Simulation summary

[GGA-PBEsol] TiTa2Ge6 (C222), +2.4% uniaxial strain along [001]: V/N = 15.9 A^3/atom
[SevenNet-l3i5 (machine-learned potential)] K2FeRuO6 (#160), -1% uniaxial strain along [0001]: V/N = 14.5 A^3/atom
[r2SCAN meta-GGA] Fe6InGe (#123): V/N = 13.0 A^3/atom
[GGA-PBEsol] RhSbTe (Pmn21): V/N = 22.6 A^3/atom
[MACE-MPA-0 (machine-learned potential)] CaAs (P-62m), -0.5% uniaxial strain along [0001]: V/N = 26.4 A^3/atom; vs experiment: unstrained CaAs (P-62m): volume 26.39 Å³/atom (diffraction)
[r2SCAN meta-GGA] Zn3Sn5 (#47): V/N = 23.1 A^3/atom
[r2SCAN meta-GGA] ZnTi2O4 (#227), -1% biaxial strain in the (111) plane: V/N = 10.7 A^3/atom
[HSE06 hybrid DFT] Ga3AlPAs3 (#25): V/N = 22.3 A^3/atom
[BLYP] Zr2TiGe6 (#21): V/N = 19.0 A^3/atom
[MACE-MPA-0 (machine-learned potential)] ordered In0.25Al0.75P (#38), -1% biaxial strain in the (100) plane: V/N = 21.8 A^3/atom
[CHGNet 0.3.0 (machine-learned potential)] NiB2SiO6 (R-3): V/N = 8.4 A^3/atom
[GGA-PBEsol] Pb4STe3 (P4/mmm): V/N = 31.7 A^3/atom
[DFT-LDA] RbNaMoF6 (#149): V/N = 17.1 A^3/atom
[PET-OMAD-S (machine-learned potential)] BaCu2O2 (#141), -3% biaxial strain in the (110) plane: V/N = 15.9 A^3/atom; vs experiment: unstrained BaCu2O2 (I41/amd): volume 16.48 Å³/atom (diffraction)
[HSE06 hybrid DFT] Ta5WMn4 (#123), at 12 GPa: V/N = 14.1 A^3/atom
[EAM (force field)] FeNi5Pt (#44): V/N = 11.3 A^3/atom